Calculated properties

r2SCAN+rVV10 predicts that Y2Te2S [Fddd, no. 70] has a ΔH_f of -1.91 eV atom⁻¹.
r2SCAN+rVV10 gives LiZnN [F-43m] a ΔH_f of -0.42 eV atom⁻¹. As measured, LiZnN (F-43m) has a formation enthalpy of -137 kJ/mol (powder, high-temperature oxide melt drop solution calorimetry).
HSE gives Hg3Se2S [Cc, no. 9] a ΔH_f of -0.29 eV atom⁻¹.
HSEsol predicts that Ag8Cd3Zn12Ga8SnS32 [P1] has a ΔH_f of -0.75 eV atom⁻¹.
HSE06+D3 predicts that AgInTe2 chalcopyrite has a ΔH_f of -0.30 eV atom⁻¹. As measured, AgInTe2 (I-42d) has a formation enthalpy of -123 kJ/mol.
r²SCAN gives MnNi4Ga3 intermetallic [R-3m, no. 166] a ΔH_f of -0.37 eV atom⁻¹.
r²SCAN gives Nb5Re intermetallic [Cmmm, no. 65] a ΔH_f of -0.16 eV atom⁻¹.
r²SCAN predicts that the barium titanium oxide BaTi2O5 [Cmce, no. 64] has a ΔH_f of -3.34 eV atom⁻¹.